First-principles data

Formula  Symmetry  Case  Functional  Remark  Result  measured
Cs₂BiSbO₄  C2, monoclinic  ordered C2 structure with 100% unlike-atom pairs  HSE06@PBE  -  calculated energy band gap 3.33 eV  -
HfCrSb₂  P3̄m1, trigonal  -  LDA  -  magnetic moment 0.00 μ_B/atom  -
zincblende gallium monoarsenide  -  -  LAK  -  enthalpy of formation -0.49 eV per atom  formation enthalpy -17 kcal/mol (298 K)
Zn₃S₂Se  P6₃mc, hexagonal  -  r²SCAN+D3(BJ)  doubtful: it includes the strain energy of another functional's geometry  enthalpy of formation -0.96 eV per atom  -
L12 yttrium trialuminide  -  -  PET-OMat-S (machine-learned potential)  -  speed of sound (longitudinal, polycrystalline) 6.327 km/s; transverse sound velocity v_t of the polycrystalline aggregate 3.900 km/s; Debye temperature from elastic constants 476.8 K  -
GeSb₂STe₃  -  2D form, uniaxial Δa/a_0 = +1.6%, with a the shortest lattice vector  r²SCAN  -  calculated energy band gap 0.32 eV  -
PbSnGe₂  P4̄m2, tetragonal  -  PET-OMat-S (machine-learned potential)  -  enthalpy of formation 0.15 eV per atom  -
SiO2  P6322  -  r²SCAN+D3(BJ)  -  mean atomic volume 15.4 Å3/atom  SiO2 (P3121): volume 12.58 Å³/atom (diffraction)
Ce2RuAlO6  P4/mmm  at 5 GPa  GGA-PBEsol  -  length of lattice vector a 5.355 Å; lattice parameter c 3.792 Å; density ρ 7.701 g/cm3; mean NN distance 2.014 Å; min. Ru–1NN distance 1.896 Å; longest Ru–neighbour distance in the first coordination sphere 1.967 Å  -
Ta₂Nb₃VN₆  P3m1, trigonal  uniaxially strained by +3% along [11̄00]  GGA-PBEsol  -  average transverse strain -0.608 %  -
TlSbO₃  R3̄, rhombohedral  -  PBE0@PBE  -  calculated minimum direct band gap 4.118 eV  -
gamma-TiAl  P4/mmm  -  r²SCAN  -  electronic density of states near the Fermi level (within about 0.2 eV) 0.776 states/eV per atom; mean magnitude of the group velocity on the Fermi surface 4.157 10⁵ m/s  -
ordered SnS₀.₅Se₁.₅  P3̄m1, trigonal  (0001) plane strained biaxially by +3%, remaining dimensions unchanged  PBE0@PBE  -  calculated minimum direct band gap 1.688 eV  -
CuAuSn  I4/mmm, tetragonal  -  r²SCAN  -  electronic density of states near the Fermi level (within about 0.2 eV) 0.300 states/eV per atom  -
Mg₂Cd₄Se₃Te₃  P3m1, trigonal  -  r²SCAN  doubtful: it includes the strain energy of another functional's geometry  enthalpy of formation -0.83 eV per atom  -
MnFePtNi₅  P4/mmm, tetragonal  ε_biax = -1.5% in the (100) plane  BLYP  -  calculated energy band gap 0.00 eV  -